rSCAN run on Al2AsSb in P-4m2, under biaxial strain of -2% in the (001) plane finished: computed direct band gap = 1.039 eV
HSE06@PBE run on Li2O in Fm-3m finished: computed direct band gap = 7.152 eV
HSE06@PBE run on CsAu in Pm-3m finished: computed direct band gap = 1.501 eV
HSE06@PBE run on wurtzite BN, P = 16 GPa finished: computed direct band gap = 10.19 eV [observed: BN (hexagonal (h-BN), P63/mmc): smallest direct gap = 6.45 eV (film, doped, 300 K, photocurrent excitation spectroscopy)]
HSE06@PBE run on cristobalite-like BPO4, under biaxial strain of +1.5% in the (100) plane finished: computed direct band gap = 9.399 eV
HSE06@PBE run on CaAlSiH in P3m1, under biaxial strain of -3% in the (0001) plane finished: computed direct band gap = 1.920 eV
DFT (PBE) run on hexagonal diamond Si in P63/mmc, +1.5% strain along [11-20], no Poisson relaxation finished: computed direct band gap = 0.799 eV [observed: unstrained Si (phase not stated): smallest direct gap = 3.4 eV (4.2 K, at the Γ point)]
DFT (PBEsol) run on MgGeN2 in P3m1, under biaxial strain of +0.75% in the (0001) plane (remark: doubtful: the gap is so narrow that the bands may be crossed or inverted) finished: computed direct band gap = 0.138 eV [observed: MgGeN2 (Pna21): band gap = 4.28 eV (film, optical transmittance)]